DFT results

Compound & Space group & System & measured & Theory & Remark & Result \\
\hline
CdMgSSe & Pmm2 & - & - & PBEsol+D3(BJ) & - & average volume per atom 24.5 Å³/atom \\
KSbS$_2$ & C2/c & -1.5% uniaxial deformation along [010] & unstrained KSbS2 (C2/c): thermal conductivity 1.58 W/(m K) (300 K) & PET-MAD-S 1.6+D3(BJ) (machine-learned potential) & - & directionally averaged lattice thermal conductivity κ$_L$ at 300 K 1.621 W/(m K); mean κ$_{lat}$ of the monoisotopic crystal at T = 300 K 1.626 W/(m K) \\
CdIn2SnO6 & R-3 & - & - & GGA-PBEsol & - & modulus of rigidity (Hill average) 56.05 GPa; aggregate Young's modulus Y (VRH) 147.4 GPa; elastic stiffness c11 245.1 GPa; elastic stiffness c12 121.8 GPa; elastic stiffness c13 75.72 GPa \\
Fr$_4$Na$_4$Te$_3$Se & I4mm & +3% uniaxial deformation along [110] & - & r2SCAN+D3(BJ) & - & E$_{strain}$ 2.701 meV atom⁻¹; uniaxial stress σ (positive in tension) 0.721 GPa \\
BaSrHgAs2 & Cmc21 & - & - & HSE06 & - & effective mass of electrons 0.12 m_e \\
Na$_2$AlF$_5$ (sodium aluminum fluoride) & P4/mmm & - & - & PET-MAD-S 1.6+D3(BJ) (machine-learned potential) & without LO-TO splitting & ω$_{max}$(Γ) 759 cm⁻¹ \\
intermetallic InSn & P4/mmm & external pressure of 4 GPa & - & optB88-vdW & - & D(E) averaged from about 0.2 eV below to about 0.2 eV above E$_F$ 0.516 states/eV per atom; mean Fermi speed 11.23 10⁵ m/s \\
Al$_3$As$_2$Sb & P6$_3$mc & - & - & r²SCAN & - & m$_h$* (harmonic average over directions) 0.277 m_e \\
vacancy-ordered double perovskite Rb$_2$PtBr$_6$ & - & - & - & LDA & - & average volume per atom 28.5 Å³/atom \\
intermetallic Zn$_3$AgCu$_2$ & P4/mmm & - & - & r²SCAN & - & formation energy per atom -0.08 eV/atom \\
MgZrN$_2$ (magnesium zirconium nitride) & R-3m & - & - & GGA-PBEsol & - & bulk elastic modulus 189 GPa \\
Hf$_3$ZrO$_8$ (hafnium zirconium oxide) & P-43m & - & - & r²SCAN & - & effective mass of electrons 1.05 m_e \\
HfNb$_2$Si$_6$ (hafnium niobium silicide) & C222 & - & - & PET-OMat-S (machine-learned potential) & - & modulus of rigidity (Hill average) 115.8 GPa; aggregate Young's modulus Y (VRH) 280.0 GPa; Poisson's ratio ν$_H$ in the Hill approximation 0.209; polycrystalline longitudinal sound velocity 6.982 km s⁻¹; S-wave velocity of the polycrystalline material 4.234 km s⁻¹; Debye temperature from elastic constants 562.1 K \\
GaSc$_2$AlN$_4$ (gallium scandium aluminum nitride) & Cm & - & - & MACE-MPA-0 (machine-learned potential) & - & S-wave velocity of the polycrystalline material 4.767 km s⁻¹; Debye temperature from elastic constants 724.3 K \\
BaCaB$_2$O$_5$ & C2 & - & - & SevenNet-0 (machine-learned potential) & without LO-TO splitting & ω$_{max}$(Γ) 1294 cm⁻¹ \\
Rb2CdCl2Br2 & I4/mmm & - & - & WC & doubtful & m$_h$* (harmonic average over directions) 2.063 m_e \\